ZrNbN<sub>2</sub> (space group Pmma, orthorhombic), oxygen substituting for nitrogen (next to 2 Nb and 4 Zr), O doping level: 25% / WC / DOS within ~0.4 eV of E<sub>F</sub> 0.310 states/eV per atom
Cu<sub>3</sub>Sn<sub>4</sub>O<sub>12</sub> (space group Im-3, cubic) / SCAN / DOS within ~0.4 eV of E<sub>F</sub> 0.216 states/eV per atom / spin polarization P close to the Fermi level 98.49 % / largest atomic spin magnetic moment 0.265 μ_B
3R-CaSi2 (space group R-3m), Ge substituting for Si, under -1.2% of biaxial strain in the (0001) plane, 1 in 32 / PBE (remark: doubtful) / DOS within ~0.4 eV of E<sub>F</sub> 0.211 states/eV per atom
W<sub>2</sub>MoCrN<sub>4</sub> (space group P3m1, trigonal), neutral chromium-on-molybdenum antisite, 32-atom simulation cell / PBE / DOS within ~0.4 eV of E<sub>F</sub> 0.540 states/eV per atom / net spin magnetic moment per cell 0.011 μ_B / largest atomic spin magnetic moment 0.013 μ_B
antiferrodistortive EuTiO<sub>3</sub> / PBEsol / DOS within ~0.4 eV of E<sub>F</sub> 0.860 states/eV per atom / spin polarization P close to the Fermi level 70.55 % / largest atomic spin magnetic moment 6.453 μ_B
rutile-type RhO<sub>2</sub>, neutral interstitial boron atom, 24-atom simulation cell / AM05 / DOS within ~0.4 eV of E<sub>F</sub> 0.488 states/eV per atom
Ti<sub>3</sub>CN<sub>2</sub> (space group P-3m1, trigonal), neutral vacancy on the titanium sublattice (next to 3 C and 3 N), 24-atom simulation cell / TPSS / DOS within ~0.4 eV of E<sub>F</sub> 0.243 states/eV per atom
Cd2SSe (space group R-3m), Cl substituting for S, 25% Cl / LDA (VWN) (remark: doubtful) / DOS within ~0.4 eV of E<sub>F</sub> 0.098 states/eV per atom
NiAuIn<sub>2</sub> (space group C2/m, monoclinic), platinum substituting for nickel (next to 2 Au, 6 In and 2 Ni), Pt doping level: 16.7% / PBE / DOS within ~0.4 eV of E<sub>F</sub> 0.394 states/eV per atom
Ta<sub>2</sub>O<sub>2</sub>F<sub>3</sub> (space group C2/c, monoclinic), niobium substituting for tantalum, sublattice concentration 1/8 / PBE (remark: doubtful) / DOS within ~0.4 eV of E<sub>F</sub> 0.372 states/eV per atom
ZrPtSe3Te (space group P3m1), neutral Pt vacancy, 24-atom cell / PBE+D3(BJ) / DOS within ~0.4 eV of E<sub>F</sub> 0.345 states/eV per atom
ZrZn (space group Pmma) / PBEsol / DOS within ~0.4 eV of E<sub>F</sub> 0.507 states/eV per atom
NbWS<sub>2</sub>Se<sub>2</sub> (space group P3m1, trigonal), molybdenum substituting for tungsten, sublattice concentration 1/4 / LDA / DOS within ~0.4 eV of E<sub>F</sub> 0.388 states/eV per atom
famatinite-type Cu<sub>3</sub>AsSe<sub>4</sub>, zinc substituting for copper (site 2 of 2), Zn doping level: 8.33% / PBE / DOS within ~0.4 eV of E<sub>F</sub> 0.442 states/eV per atom
ZrTa<sub>5</sub>C<sub>6</sub> (space group C2/m, monoclinic) / r2SCAN / DOS within ~0.4 eV of E<sub>F</sub> 0.293 states/eV per atom
Hf<sub>3</sub>ZrNi<sub>7</sub>Ge<sub>6</sub> (space group R-3m, rhombohedral) / r2SCAN / DOS within ~0.4 eV of E<sub>F</sub> 0.723 states/eV per atom
ordered Hf<sub>0.125</sub>Zr<sub>0.875</sub>Si (space group C2, monoclinic) / PBE / DOS within ~0.4 eV of E<sub>F</sub> 0.343 states/eV per atom / formation energy referenced to the Cmcm phases of ZrSi and HfSi 0.101 meV atom⁻¹
CoNiSi<sub>4</sub> (space group P4/mmm, tetragonal) / PBEsol / DOS within ~0.4 eV of E<sub>F</sub> 0.190 states/eV per atom
GaAlAsBi (space group R3m), Cd substituting for Ga, 1 in 7 / PBE / DOS within ~0.4 eV of E<sub>F</sub> 0.120 states/eV per atom
RuSi<sub>2</sub> (space group Fm-3m, cubic) / PBE (remark: doubtful) / DOS within ~0.4 eV of E<sub>F</sub> 0.634 states/eV per atom
Ti4AlSi3 (space group Pm) / LDA / DOS within ~0.4 eV of E<sub>F</sub> 0.514 states/eV per atom
CSi<sub>3</sub> (space group Cm, monoclinic) / GFN1-xTB (tight binding) / DOS within ~0.4 eV of E<sub>F</sub> 0.097 states/eV per atom
LaCrGe<sub>3</sub> (space group P6<sub>3</sub>/mmc, hexagonal) / PBEsol / DOS within ~0.4 eV of E<sub>F</sub> 0.399 states/eV per atom / spin polarization P close to the Fermi level -15.36 % / largest atomic spin magnetic moment 1.396 μ_B [experiment: ordered moment = 1.22 μB (for Cr, by neutron diffraction)]
Os (space group P63/mmc), Co substituting for Os, 1 in 36 / PBE / DOS within ~0.4 eV of E<sub>F</sub> 0.634 states/eV per atom
Li8Cd4SnPd3 (space group Pm-3m) / LAK / DOS within ~0.4 eV of E<sub>F</sub> 0.256 states/eV per atom
CdSnPAs (space group R3m, rhombohedral), neutral vacancy on the tin sublattice, 28-atom simulation cell / LDA / DOS within ~0.4 eV of E<sub>F</sub> 0.283 states/eV per atom
gamma-Ni / LDA / DOS within ~0.4 eV of E<sub>F</sub> 1.550 states/eV per atom / spin polarization P close to the Fermi level -58.62 % / largest atomic spin magnetic moment 0.610 μ_B [experiment: ordered moment = 0.6 μB (fcc, for Ni, 0 K, neutron diffraction)]
Fe<sub>5</sub>Rh<sub>2</sub>Pd<sub>3</sub> (space group P4/mmm, tetragonal) / PBE / DOS within ~0.4 eV of E<sub>F</sub> 1.020 states/eV per atom / spin polarization P close to the Fermi level -30.86 % / largest atomic spin magnetic moment 3.037 μ_B
AgAl3 (space group Cmmm), neutral Al-on-Ag antisite, 32-atom cell / SCAN / DOS within ~0.4 eV of E<sub>F</sub> 0.349 states/eV per atom
HfMoS<sub>2</sub>Te<sub>2</sub> (space group P3m1, trigonal) / PBE+D3(BJ) / DOS within ~0.4 eV of E<sub>F</sub> 0.424 states/eV per atom
MnP-type PtSi / revPBE / DOS within ~0.4 eV of E<sub>F</sub> 0.237 states/eV per atom
Al2Cu (space group C2/m) / revPBE+D3(BJ) (remark: doubtful) / DOS within ~0.4 eV of E<sub>F</sub> 0.335 states/eV per atom